Calculated properties

Formula & Symmetry & Theory & Remark & Result & expt. \\
\hline
BiIn$_3$Pt$_4$Ba$_2$ & P$\bar{4}$m2, no. 115 & r2SCAN & - & interband ε$_2$ at 3 eV 6.7; interband ε$_2$ at 5 eV 6.7 & - \\
BaAlGe3 & Fmm2 & r2SCAN & metallic, and in good metals electrons carry most of the heat & B/G ratio 2.18; longitudinal acoustic velocity 4.15 km s⁻¹; transverse elastic wave velocity v$_t$ 2.22 km s⁻¹; v$_m$ 2.48 km s⁻¹; Θ$_D$ 258 K; κ$_L$,min 0.59 W/(m K) & - \\
MnSeO$_4$ & Pnma, no. 62 & r2SCAN+U & - & m$_e$* along a 0.44 m_0; electron mass parallel to the c-axis 0.52 m_0; b-axis electron effective mass 0.61 m_0 & - \\
SnEuI$_4$ & P2/m, no. 10 & r2SCAN+rVV10 & - & EFG V$_{zz}$ (Eu) -1.21 ×10²¹ V/m²; europium electric field gradient (EFG) asymmetry parameter 0.87; Eu quadrupolar coupling constant C$_Q$ (absolute value) 26.5 MHz; highest ν$_{NQR}$(Eu) 7.16 MHz; EFG V$_{zz}$ (Sn) 0.62 ×10²¹ V/m²; tin electric field gradient (EFG) asymmetry parameter 0.83 & - \\
LaPt2Al4 & Pnma & r2SCAN & - & C44 54.3 GPa; C55 47.2 GPa; C66 49.3 GPa & - \\
InBaGeF & P4/nmm, no. 129 & r2SCAN+rVV10 & - & Ba 5p orbital occupancy per atom 5.9; occupied Ba 5p band centre relative to E$_F$ -13.62 eV; In 5s orbital occupancy per atom 1.0; occupied In 5s band centre relative to E$_F$ -6.00 eV; In 5p orbital occupancy per atom 1.9; occupied In 5p band centre relative to E$_F$ -4.19 eV & - \\
Np$_2$RhRb$_2$S$_6$ & C2/m, no. 12 & r2SCAN+rVV10 & - & μ$_{0M}$ 0.27 T & - \\
Mo$_3$InLiO$_8$ & P3m1, no. 156 & r2SCAN+U & - & B/G ratio 2.05; longitudinal acoustic velocity 7.11 km s⁻¹; transverse elastic wave velocity v$_t$ 3.87 km s⁻¹; v$_m$ 4.31 km s⁻¹; Θ$_D$ 577 K; κ$_L$,min 1.7 W/(m K) & - \\
BiAu$_2$Sb & R$\bar{3}$m, no. 166 & r2SCAN+rVV10 & - & N_5d(E$_F$) of Au in states/(eV·Au atom) 0.11; N_6s(E$_F$) of Bi in states/(eV·Bi atom) 0.017; N_6p(E$_F$) of Bi in states/(eV·Bi atom) 0.62; N_5s(E$_F$) of Sb in states/(eV·Sb atom) 0.035; N_5p(E$_F$) of Sb in states/(eV·Sb atom) 0.61 & - \\
Pd$_9$ZrHf$_2$ & P4/mmm, no. 123 & r2SCAN & - & interband ε$_2$ at 0.5 eV 2.3; interband ε$_2$ at 0.75 eV 3.3; interband ε$_2$ at 1 eV 9.2; interband ε$_2$ at 1.25 eV 13; interband ε$_2$ at 1.5 eV 16; interband ε$_2$ at 2 eV 32 & - \\
GeNbS3 & Pnma & r2SCAN+rVV10 & - & mean atomic volume 22.2 A^3/atom & - \\
MnRb$_3$F$_7$ & P4/mbm, no. 127 & r2SCAN+U & - & bulk modulus B$_0$ 30 GPa & - \\
AlPtNi$_2$ & P4/mmm, no. 123 & r2SCAN & - & μ$_{0M}$ 0.22 T; electron spin polarisation at ε$_F$ -56 % & - \\
CuAgO$_2$ & Pmmm, no. 47 & r2SCAN & - & volume scaling exponent of the magnetic moment -7.90; B 109 GPa & CuAgO2 (C2/m): bulk modulus 118.2 GPa (high-pressure X-ray powder diffraction to 36 GPa) \\
Au$_2$AsP$_2$ & C2/m, no. 12 & r2SCAN & - & Au 5d orbital occupancy per atom 9.6; occupied Au 5d band centre relative to E$_F$ -4.43 eV; As 4s orbital occupancy per atom 1.8; occupied As 4s band centre relative to E$_F$ -11.27 eV; As 4p orbital occupancy per atom 3.2; occupied As 4p band centre relative to E$_F$ -4.49 eV & - \\
Ga$_3$Cu$_2$Y$_2$ & Cmcm, no. 63 & r2SCAN & - & density of states at the Fermi level 0.55 per eV per atom & - \\